Simulation summary

| crystal | symmetry | case | method | remark | calculated smallest direct gap [eV] | measured |
|---|---|---|---|---|---|---|
| monoclinic ruthenium iron sulfide RuFeS4 | P2/m | +1.5% biaxial strain in the (010) plane | GW (G0W0 from PBEsol) | - | 1.010 | - |
| wurtzite GaAs | - | +1.5% biaxial strain in the (0001) plane | DFT-PBE | doubtful: the gap is so narrow that the bands may be crossed or inverted | 0.035 | unstrained GaAs (F-43m): band gap = 1.4 eV (300 K) |
| SrCaSTe | R3m | +1% uniaxial strain along [0001] | HSE06@PBE | - | 3.175 | - |
| trigonal copper gallium aluminum oxide Cu2GaAlO4 | P-3m1 | +2.4% biaxial strain in the (0001) plane, other dimensions held | GW (G0W0 from PBE) | - | 3.112 | - |
| wurtzite GaN | P63mc | at 8 GPa | GW (G0W0 from PBEsol) | - | 3.429 | GaN (hexagonal, P63mc) at ambient pressure: band gap = 3.4 eV |
| tetragonal SnHf2SiO8 | I-4m2 | - | PBE0@PBE | - | 6.125 | - |
| TaNb2PO10 | Pm | - | DFT-r2SCAN | - | 1.940 | - |
| tetragonal tantalum niobium oxide TaNbO5 | I4mm | - | DFT (LDA) | - | 1.199 | - |
| tetragonal strontium titanium oxide SrTiO3 | P4mm | - | DFT-r2SCAN | - | 2.864 | SrTiO3 (cubic perovskite, Pm-3m): smallest direct gap = 3.77 eV (single crystal, 300 K, spectroscopic ellipsometry) |
| monoclinic NbTaLiNaO6 | C2 | -1% biaxial strain in the (100) plane | HSE06@PBE | - | 5.942 | - |
| tetragonal yttrium barium niobium oxide YBa2NbO6 | P4/mmm | - | DFT-PBE | - | 0.242 | YBa2NbO6 (Fm-3m): band gap = 3.8 eV (powder, diffuse reflectance) |
| wurtzite BAs | P63mc | +2.4% biaxial strain in the (0001) plane, other dimensions held | GW (G0W0 from PBE) | - | 2.185 | unstrained BAs (F-43m): smallest direct gap = 4.12 eV (298 K, ellipsometry) |
| orthorhombic FeSeS | Pmn21 | +1.2% biaxial strain in the (100) plane | DFT-HSE06 | - | 2.070 | - |
| cubic calcium titanium oxide CaTiO3 | Pm-3m | on the lattice of PbTiO3 | DFT (LDA) | - | 2.209 | unstrained CaTiO3 (orthorhombic perovskite, Pnma): smallest direct gap = 3.5 eV (Gamma-Gamma, approximate) |
| low cristobalite (SiO2) | - | -0.5% uniaxial strain along [001] | HSE06@PBE | - | 7.326 | unstrained SiO2 (P42/mnm): optical gap = 8.75 eV (single crystal, 290 K, optical absorption threshold) |
| zinc-blende GaP | F-43m | -1.2% biaxial strain in the (001) plane | HSE06@PBE | - | 2.534 | unstrained GaP (zincblende, F-43m): smallest direct gap = 2.78 eV (300 K) |
| tetragonal ZrHfSi2O8 | I-4 | - | DFT-PBE | - | 4.454 | - |
| ZnSe2 | Pa-3 | on the lattice of CdSe2 | WC | - | 0.709 | - |
| half-Heusler TiCoSb | F-43m | at 4 GPa | LDA+U+SOC | - | 1.770 | - |
| rhombohedral WSSe | R3m | -0.75% biaxial strain in the (0001) plane | PBE+D3(BJ) | - | 1.927 | WSSe (alloy, P63/mmc): optical gap = 1.77 eV (1 layer, micro-photoluminescence peak) |
| Mg3SeTe2 | P3m1 | - | GW (G0W0 from PBE) | - | 3.088 | - |
| Mg3SSeTe | Imm2 | - | HSE06@PBE | - | 2.898 | - |
| trigonal Sn2Ti2S7Se | P3m1 | - | r2SCAN+rVV10 | doubtful: the gap is so narrow that the bands may be crossed or inverted | 0.159 | - |
| rhombohedral GeSi3 | R3m | - | HSE03 | - | 1.649 | - |